optB88-vdW gives Sn7S2Se2Te3 (R-3m) (remark: doubtful: it includes the strain energy of another functional's geometry) an energy of formation of -0.46 eV/atom.
vdW-DF-cx gives Al2Ga2N3As (P3m1) a density of states within about 0.2 eV of the Fermi level of 0.109 states/eV per atom.
HSE06 hybrid DFT gives β-ZrSi (Cmcm) a density of states within about 0.2 eV of the Fermi level of 0.219 states/eV per atom and a mean Fermi velocity of 5.708 10⁵ m/s.
r2SCAN meta-GGA predicts that CuAsSe (Pbcn) has a volume of 21.4 Å³/atom. Measurements on CuAsSe (Pbcn) find a volume of 21.29 Å³/atom (diffraction).
DFT (PBEsol) gives Ba2LaRuO6 (R-3) (uniaxial strain ε = -1.6% along [1-100]) a net moment of 0.30 μB/atom.
DD-r²SCANH gives C6H2Cl2N2O (P212121) a theoretical smallest direct gap of 4.289 eV.
RPA@r²SCAN predicts that ZrPtS3Se (Pm) has an energy of formation of -1.03 eV/atom.
r2SCAN meta-GGA gives ilmenite-type MgGeO3 (R-3) a volume of 9.7 Å³/atom. When it is measured, the volume is 9.67 Å³/atom (diffraction).